Computed values

## Rb2CaH4 in I4/mmm
HSE06 results
volume per atom: 21.4 Å3/atom
experimental value: volume = 21.57 Å³/atom (diffraction)

## tetragonal Mg₂CuInS₄ in No. 121
PBEsol results
electron band mass: 0.18 m_e

## cubic MgScNiCu in No. 216, (110) slab, 6.6 Å thin film
BLYP results
near-Fermi-level density of states (DOS, window half-width ≈ 0.2 eV): 0.759 states/eV per atom

## CaPtGa₂, (010)-oriented film, t ≈ 10 Å, outermost Ca atoms replaced with Ba
PBEsol results
WF: 1.83 eV

## monoclinic CaC₂N₂S₂ in No. 15
r2SCAN results
lattice parameter a: 9.755 angstrom
b-axis lattice constant: 6.403 angstrom
c lattice constant: 7.760 angstrom
mass per unit volume: 2.141 g/cc
avg. NN distance rNN: 1.498 angstrom
cell angle beta (conventional cell): 90.36 °
experimental value: a = 9.617, b = 6.424, c = 7.872 Å (single crystal, single-crystal diffraction, on the paper's own axes)

## orthorhombic Ag₂Au₆Sn in No. 71
r2SCAN results
formation energy from the elements: -0.04 eV per atom

## Co2PtNi4 in Imm2, (100) surface, 6.3 Å film
MACE-MPA-0 (machine-learned potential) results
surface energy: 2.40 J m⁻²

## MnCl4 in P2/c, neutral Cl interstitial, 30-atom cell
PBEsol+DMFT results
largest paramagnetic-state d-shell local moment at long times: 4.032 Bohr magnetons
largest instantaneous d-shell magnetic moment: 4.132 Bohr magnetons

## monoclinic Rb₂IrO₂F₄ in No. 12
r2SCAN results
shortest nearest-neighbor distance: 1.780 angstrom

## orthorhombic V₆MnRu in No. 38, neutral vanadium-on-Mn antisite defect, 32 atoms per supercell
r2SCAN results
near-Fermi-level density of states (DOS, window half-width ≈ 0.4 eV): 0.926 states/eV per atom

## high-pressure clinoenstatite (MgSiO₃), Sb(Si), sublattice concentration 1/12
PBEsol results
energy of substitution: 6.54 eV

## trigonal ZrSSe in No. 156, S(Se)⁰ (site 1 of 4), 36 atoms per supercell
HSE06+D3(BJ) results
calculated maximum gap around the Fermi energy: 0.952 eV
calculated energy separation between the highest filled and lowest empty states: 0.952 eV
experimental value: ZrSSe (P-3m1): band gap = 1.46 eV (single crystal, n-type, approximate)